First-principles data

MACE-MPA-0 (machine-learned potential) predicts that NaLaZr2O6 (P4/mmm) has an elastic constant C44 of 46.96 GPa, a Poisson's ratio (Hill average) of 0.317, a longitudinal speed of sound in a polycrystal of 7.130 km/s, a transverse speed of sound in a polycrystal of 3.690 km/s and an elastic Debye temperature of 505.9 K. DFT-PBEsol gives KLaHfBiO6 (F-43m) a formation energy of -2.40 eV per atom. MACE-MPA-0 (machine-learned potential) gives ordered YSc1.5Al0.5N3 (C2/m) a volume of 12.1 Å³ per atom. PBEsol+D3 predicts that BaZnPF (P4/nmm) has a calculated band gap of 0.37 eV. r2SCAN+D3(BJ) gives InB3N2As2 (Imm2) an electron effective mass of 0.72 electron masses. DFT-PBE gives Pb2SnTiO6 (Amm2) a lowest optical phonon at the zone centre (negative if imaginary) of 32.75 cm⁻¹ and a mean electronic relative permittivity of 6.195. WC gives TiOF2 (P4/mmm) a calculated band gap of 2.19 eV. Measurements on TiOF2 (cubic, Pm-3m) find a band gap of 2.97 eV (powder, UV-Vis diffuse reflectance). DFT-PBEsol gives Sr2TiRuO6 (I4/m) a magnetic moment of 0.00 μB per atom. DFT-HSE06 gives In5ScN6 (P31m) a calculated smallest direct gap of 1.622 eV. DFT-PBEsol gives ordered HfSn0.5Ge0.5O4 (Cmmm) (+1% biaxial strain in the (001) plane, other dimensions held) a static dielectric constant of 19.9. MS2 gives TiV3O8 (C2/m) (+2.25% shear strain between [100] and [010]) a density of states within about 0.4 eV of the Fermi level of 0.330 states/eV per atom, a spin polarisation near the Fermi level of 99.54 % and a largest spin moment on one atom of 1.059 μB. DFT (LDA) gives spinel CoNi2S4 (Fd-3m) (at 8 GPa) a density of states within about 0.4 eV of the Fermi level of 0.467 states/eV per atom. MACE-MPA-0 (machine-learned potential) gives ordered CdS0.5Se0.25Te0.25 (P3m1) (P3m1 order with 30% unlike pairs) a formation energy of -0.57 eV per atom. DFT-PBE gives 2H delafossite CuGaO2 (+0.8% biaxial strain in the (0001) plane) a calculated band gap of 0.72 eV. Experimentally, unstrained CuGaO2 (delafossite) has an optical gap of 3.6 eV (direct absorption edge). DFT-r2SCAN gives ordered K0.5Li0.5NbO3 (R32) a calculated band gap of 2.26 eV. DFT-PBE gives W2Mo (P-3m1) (+1.5% biaxial strain in the (0001) plane) a lowest optical phonon at the zone centre (negative if imaginary) of 149.6 cm⁻¹. DFT-PBEsol gives 4H-BaRuO3 (P6_3/mmc) (remark: doubtful) a density of states within about 0.4 eV of the Fermi level of 0.599 states/eV per atom. DFT (LDA) gives NbW3Te8 (Pmm2) a density of states within about 0.4 eV of the Fermi level of 0.380 states/eV per atom. DFT-r2SCAN gives Ba3ZrNb2O9 (Cmmm) a volume of 14.1 Å³ per atom. DFT-r2SCAN predicts that ordered Mg0.5Hg0.5Se0.5Te0.5 (R3m) (-4.5% uniaxial strain along [1-100], other dimensions held) has a lowest optical phonon at the zone centre (negative if imaginary) of 26.57 cm⁻¹. PET-MAD-S 1.6 (machine-learned potential) predicts that wurtzite BP (P63mc) (at 2.5 GPa) has a lowest optical phonon at the zone centre (negative if imaginary) of 228.3 cm⁻¹. DFT-PBEsol gives CaCdGeP2 (P6_3mc) (-1% uniaxial strain along [11-20]) a mean transverse strain of 0.301 %. DFT-PBEsol predicts that Pt2Al9 (P2_1/c) has a volume of 16.3 Å³ per atom. DFT-PBE gives HfZrTi2O8 (I-4m2) a lattice constant a of 6.826 Å, a lattice constant c of 6.417 Å, a density of 5.482 g/cm³ and a mean distance to the nearest neighbour of 1.860 Å. DFT (LDA) predicts that CoRh (C2/m) has a density of states within about 0.2 eV of the Fermi level of 1.758 states/eV per atom, a mean Fermi velocity of 2.573 10⁵ m/s, a spin polarisation near the Fermi level of 0.47 % and a largest spin moment on one atom of 1.506 μB. DFT-PBE predicts that WMoGeSi3 (Amm2) has a longest distance from Mo to its first shell of neighbours of 2.666 Å. DFT-PBEsol gives EuSnN2 (P3m1) a magnetic moment of 1.65 μB per atom. DFT-PBEsol predicts that WN (P6_3mc) (-3.6% biaxial strain in the (0001) plane, other dimensions held) has a calculated band gap of 0.00 eV. DFT-PBEsol gives Zr2CN (R-3m) (-1% biaxial strain in the (0001) plane) a density of states within about 0.2 eV of the Fermi level of 0.251 states/eV per atom, a mean Fermi velocity of 8.128 10⁵ m/s, an energy relative to the unstrained cell of 4.112 meV/atom and a mean in-plane stress, positive in tension of -5.391 GPa. DFT-PBEsol gives ordered Ge2.5Si0.5N4 (R-3m) (+3% biaxial strain in the (0001) plane) a calculated smallest direct gap of 1.597 eV. PET-OMat-S (machine-learned potential) gives MnFe2Ni3 (P4/mmm) (+0.8% biaxial strain in the (001) plane) a volume of 11.4 Å³ per atom. LAK gives W2AlNi (Pmm2) (at 8 GPa) a calculated band gap of 0.00 eV.